Calculated properties

With r²SCAN, we obtain for wurtzite CdTe (P6_3mc) (uniaxial strain ε = -1% along [0001]) (remark: without LO-TO splitting) a highest Γ-point phonon frequency of 145 cm⁻¹. In experiments on unstrained CdTe (F-43m), the highest zone-centre phonon is 141 cm⁻¹ (Raman scattering).
With BEEF-vdW, we obtain for NaCl2 (C2/m) (remark: without LO-TO splitting) a highest Γ-point phonon frequency of 423 cm⁻¹.
Calculations on CaMgAu2Ga (I-4m2) with MACE-MPA-0 (machine-learned potential) yield an enthalpy of formation of -0.62 eV atom⁻¹.
With GGA-PBEsol, we obtain for Ba3InO (Pm-3m) a V/N of 31.8 Å³/atom.
Calculations on Sr5SeS3Te (Cm) with r²SCAN yield a cell length a of 13.89 Å, a length of lattice vector b of 6.260 Å, a cell length c of 9.833 Å, a mass density of 4.064 g/cm³, a mean nearest-neighbor separation of 3.015 Å and a β angle of the conventional unit cell of 134.9 degrees.
Calculations on CdInPTe (R3m) with evGW0@r²SCAN yield a calculated minimum vertical band gap of 0.578 eV.
With HSEsol, we obtain for TiIrCu (Cmcm) (under 2.5 GPa pressure) a calculated band gap of 0.00 eV.
Calculations on Ca2SnGeS4 (P2/m) with HSE yield a mass density of 3.595 g/cm³, a mean nearest-neighbor separation of 2.829 Å, a cell length a of 6.965 Å, a length of lattice vector b of 4.016 Å, a cell length c of 6.995 Å and a β angle of the conventional unit cell of 109.3 degrees.
With HSE, we obtain for CoPtBr6 (R-3) a lowest optical-branch frequency at the BZ center (negative for an imaginary mode) of 64.14 cm⁻¹.
Calculations on Ba2InO3Br (P4/nmm) ((001) biaxial strain, ε_∥ = +2%, ε_⊥ = 0) with r²SCAN yield a mean nearest-neighbor separation of 2.452 Å, a minimum first-shell coordination distance d_min of In of 2.080 Å and a distance from indium to the furthest atom in its first coordination sphere of 2.198 Å.
Calculations on V3Zn6Al2Ga (C2/m) (under 4 GPa pressure) with GGA-PBEsol yield a calculated band gap of 0.00 eV.
Calculations on Zn4Pt2GaSi (P-6m2) with PET-OMAD-S (machine-learned potential) (remark: without LO-TO splitting) yield a highest Γ-point phonon frequency of 314 cm⁻¹.